Rb2AsCl5(100) surface (P2_1/c) by r2SCAN+rVV10 -> ionization energy 6.66 eV
CsLuCdTe3 (cesium lutetium cadmium telluride) (Cmcm), (010) surface by r2SCAN+rVV10 -> ionization energy 2.72 eV
C4H4N2 (Pnnm), (011) surface by r2SCAN+rVV10 -> ionization energy 5.64 eV
Ti2Sn3O10 (titanium tin oxide) (P2_1), (100) surface by DFT (r2SCAN) -> ionization energy 8.07 eV
rutile (TiO2), (110) surface by r2SCAN+U+rVV10 -> ionization energy 7.59 eV [lab value: ionisation energy 8 eV ((110) face)]
Ga4GeS4(111) surface (Pa-3) by DFT (r2SCAN) -> ionization energy 6.03 eV
Sr2Mg3H10 (C2/m), (10-1) surface by DFT (r2SCAN) -> ionization energy 5.42 eV
Si2(CN2)N2(100) surface (Aea2) by r2SCAN+rVV10 -> ionization energy 6.80 eV
Na2Te2O7 (Imma), (010) surface by DFT (r2SCAN) -> ionization energy 7.15 eV
Li2O (Fm-3m), (111) surface by DFT (r2SCAN) -> ionization energy 4.11 eV
MgMnF6 (magnesium manganese fluoride) (R-3), (01-12) surface by r2SCAN+U -> ionization energy 9.98 eV
Cs3SiF7(100) surface (P4/mbm) by DFT (r2SCAN) -> ionization energy 6.01 eV